Within r2SCAN, Reuss's bound at 300 K, orthorhombic Ca2ZrO4 (space group Pbam) is found to have a Reuss bulk modulus KR at 300 K (r2SCAN) of 125.6 GPa.

tetragonal Dy2CO (space group I4_1/amd) was studied in Meep, on r2SCAN, where its WGP extinction ratio at 193 nm equals 33.2 dB and its optical transmission through the wire-grid polarizer (WGP) at 193 nm equals 30 %.

orthorhombic MgGa2GeN4 (space group Pmn2_1) was studied in Meep, on r2SCAN with the gap of HSE06, where its efficiency of one zone of a flat lens at a wavelength of 532 nm equals 40.1 %.

Within G0W0 from r2SCAN, with spin-orbit coupling where it matters, averaged at 300 K, over all directions, monoclinic Na2ZnPtO4 (space group P2/c) (start: r²SCAN, carriers: electrons) is found to have a G0W0 avg. electron mass m* of 1.358 m_e.

V3CP (space group Cmcm) was studied in r²SCAN, where its Drude plasma frequency calculated with r2SCAN equals 3.67 eV, its line resistivity at 8 nm linewidth and 300 K (square cross-section, r2SCAN) equals 41.8 micro-ohm cm, its Ziman resistivity ρe-ph at T = 77 K (r²SCAN) equals 4.71 micro-ohm cm, its electron transport lifetime τtr at 300 K (Drude model, r2SCAN) equals 6.9 fs, its r2SCAN relative temperature coefficient of the electron-phonon resistivity, d(ln ρ)/dT, at 300 K equals 0.416 % per K and its ratio of the largest to the smallest principal resistivity calculated with r2SCAN equals 2.66.

orthorhombic Al2SiO5 (space group Pnnm) was studied in r²SCAN, where its lattice thermal conductivity κa at 300 K from r2SCAN BTE calculations equals 7.53 W/(m K), its phonon thermal conductivity along b at 300 K from r²SCAN Boltzmann transport calculations equals 12.96 W/(m K), its lattice thermal conductivity along [001] at 300 K obtained by solving the BTE with r2SCAN force constants equals 14.72 W/(m K), its thermal-conductivity-weighted median phonon mean free path at 300 K from r2SCAN BTE calculations equals 49.3 nm, its direction-averaged phonon thermal conductivity of the isotopically pure crystal at 300 K from the Boltzmann transport equation with r2SCAN equals 11.79 W/(m K) and its r2SCAN BTE 4ph share of heat-carrying phonon scattering at T = 300 K equals 7.1 %. In the lab, it shows a thermal conductivity of 7.57 W/(m K) (andalusite, 298 K, natural) and a thermal conductivity of 11 W/(m K) (andalusite, 273 K).

Within Meep, on r2SCAN, cubic Sc3Zn3N (space group Fd-3m) is found to have a WGP extinction ratio at 365 nm of 25.6 dB and an optical transmission through the wire-grid polarizer (WGP) at 365 nm of 65 %.

hexagonal Cs6SiS4 (space group P6_3mc) was studied in GGA-PBEsol, where its calculated density equals 3.74 g/cc, its E_compound − E_competing phases equals 148 meV/atom and its D(EF) equals 0.46 per eV per atom.

A (013) slab of orthorhombic TiRhSi (space group Pnma) was studied in r²SCAN, where its electron work function equals 4.37 eV.

Within G0W0 with the Wannier-Mott model (from r2SCAN), LiGaSe2 (space group Pna21) (remark: with the binding by the Wannier-Mott model) is found to have a calculated optical band gap (G0W0-BSE) of 3.69 eV and a lowest direct excitonic transition energy from G₀W₀ and the Bethe–Salpeter equation of 3.69 eV. In the lab, LiGaSe2 (Pna21) shows a band gap of 3.34 eV (single crystal, 298 K).

Within Boltzmann equation in r2SCAN, AgZn2InPo4 (space group I-42m) (remark: without scattering by electrons) is found to have a κph anisotropy ratio (max/min, 300 K, r2SCAN-BTE) of 1.15, a lowest principal lattice thermal conductivity at 300 K from the phonon Boltzmann equation with r2SCAN force constants of 1.79 W/(m K) and a Tr(κL)/3 (r2SCAN, T = 300 K) of 1.97 W/(m K).

rhombohedral YGeTe3 (space group R-3) was studied in r2SCAN+rVV10, where its bulk modulus equals 24 GPa.

Sr2Au3As (space group Fmmm) was studied in GGA-PBEsol, where its ΔHf equals -0.77 eV per atom.

Within HSE, MgSnN2 (space group Pna21) is found to have a calculated smallest direct band-gap energy Eg,dir of 2.27 eV and a calculated E_gap with SO coupling of 2.27 eV. When MgSnN2 (alloy, Fm-3m) is measured, the band gap is 2.3 eV.

tetragonal YNi2Ge3 (space group I4/mmm) was studied in r²SCAN, where its cell volume per atom equals 16.3 Å^3/atom.

monoclinic Pr2NiTiO6 (space group P2_1/c) was studied in r2SCAN+U, where its ΔHf equals -3.18 eV per atom.